As2Fe2LiZn (space group P4mm) by MACE-MPA-0 (machine-learned potential) → volume 14 Å³ per atom
β-cristobalite SiO2 (space group I-42d), +0.5% biaxial strain in the (001) plane by GGA-PBE → calculated min. direct gap 5.687 eV; vs expt.: unstrained SiO2 (P42/mnm): optical gap = 8.75 eV (single crystal, 290 K, optical absorption threshold)
α-GeTe (space group R3m) by GW (G0W0@PBEsol) → calculated bandgap energy 0.5 eV; vs expt.: optical gap = 0.5 eV
La3YO6 (space group Cm) by r²SCAN → me* 1.25 m_e
CdO4Sn2Zn (space group Imm2), P = 6 GPa by MACE-MPA-0+D3(BJ) (machine-learned potential) → volume 15 Å³ per atom
BiSbTe3, sheet by HSE06 → calculated bandgap energy 1.1 eV
Cl3CsNi (space group P63/mmc), -1.2% [0001] uniaxial strain by r²SCAN → volume 27 Å³ per atom; vs expt.: unstrained Cl3CsNi (P63/mmc): volume = 25.93 Å³/atom (100 K, diffraction)
GeSi5Sn2 (space group Pm), +4.5% (100) biaxial strain by r²SCAN → strain-induced change in total energy 46.63 meV atom⁻¹, avg. in-plane stress (+ = tension) 6.495 GPa
Ruddlesden-Popper O4SnSr2 (space group I4/mmm), -2% (100) biaxial strain by rigid-ion Morse (force field) → strain-induced change in total energy 9.510 meV atom⁻¹, avg. in-plane stress (+ = tension) -5.279 GPa
HfN5Nb2Ta2 (space group I4/mmm) by r²SCAN → volume 11 Å³ per atom
Ti2CoCu (space group P4/mmm), +1% biaxial strain in the (100) plane, other dimensions held by GGA-PBEsol → density of states within about 0.2 eV of the Fermi energy 1.280 states/eV per atom, average band velocity magnitude at EF 2.354 10⁵ m/s, near-EF spin polarization 0.89 %, strain-induced change in total energy 2.585 meV atom⁻¹, avg. in-plane stress (+ = tension) 3.245 GPa
Na3TaO8 (space group I-42m) by MACE-MPA-0 (machine-learned potential) (remark: doubtful: it relaxed to a cell whose proportions differ from the given one's by over 8%; without LO-TO splitting) → maximum zone-center phonon frequency (no LO-TO splitting) 857 cm⁻¹
SrCaC2O6 (space group Pmc21), +1.5% biaxial strain in the (001) plane by LDA → me* 1.17 m_e
GaLiO2 (space group P4/mmm), -0.8% [001] uniaxial strain by LAK → me* 0.22 m_e
BiO4Sb (space group Cmmm), -1.6% (001) biaxial strain by LDA → hole effective mass mh* harmonically averaged over directions 0.667 m_e, strain-induced change in total energy 5.840 meV atom⁻¹, avg. in-plane stress (+ = tension) -4.150 GPa
chalcopyrite AlCuS2 (space group I-42d) by GGA-PBE → volume 19 Å³ per atom; vs expt.: volume = 18.38 Å³/atom (diffraction)